Within r²SCANh+SOC, Ba$_{2}$CuAgCd$_{2}$S$_{5}$ (Cm) (under biaxial strain of +2.25% in the (001) plane) is found to have a calculated smallest direct gap of 1.877 eV, an energy relative to the unstrained cell of 6.901 meV/atom and a mean in-plane stress, positive in tension of 2.006 GPa.

Within hybrid DFT (HSE06), CsIF$_{6}$ (cesium hexafluoroiodate(V)) (R$\bar{3}$) (under biaxial strain of +1% in the (10$\bar{1}$0) plane) is found to have a calculated smallest direct gap of 5.302 eV.

Measurements on CdS (zincblende, F-43m) at ambient pressure find a band gap of 2.4 eV (300 K, direct). Within DFT-PBEsol, CdS (cadmium monosulfide) (P6$_{3}$mc) (at a pressure of 10 GPa) is found to have a calculated smallest direct gap of 1.257 eV.

chalcopyrite beryllium silicon nitride was studied in hybrid DFT (HSE06), where its calculated smallest direct gap equals 4.888 eV.

Within DFT (LDA), CsCdP (P63/mmc) is found to have a calculated smallest direct gap of 0.354 eV.

CaNiF$_{6}$ (R$\bar{3}$) was studied in evGW0@r²SCAN, where its calculated smallest direct gap equals 6.401 eV.

BaSr$_{3}$O$_{4}$ (Pm$\bar{3}$m) was studied in N12-SX, where its calculated smallest direct gap equals 4.015 eV.

Within RS-DDH, Zn$_{2}$CdHgS$_{3}$Se (Pm) (under biaxial strain of +1.2% in the (001) plane) is found to have a calculated smallest direct gap of 1.610 eV.

Experimentally, PbSe0.5Te0.5 (alloy, Fm-3m) has a band gap of 0.3 eV (300 K, optical gap). Pb$_{2}$SeTe (Pmmn) was studied in WC, where its calculated smallest direct gap equals 0.397 eV.

Within AK13, rhombohedral C3S is found to have a calculated smallest direct gap of 5.930 eV.

In experiments on unstrained BeO (P63mc), the band gap is 10.6 eV. wurtzite beryllium monoxide (-1.5% [0001] uniaxial strain) was studied in rSCAN, where its calculated smallest direct gap equals 8.456 eV.

Within GW (G0W0@r²SCAN), HgZn4Se2Te3 (R3m) (+1.2% uniaxial strain along [11-20]) is found to have a calculated smallest direct gap of 0.645 eV.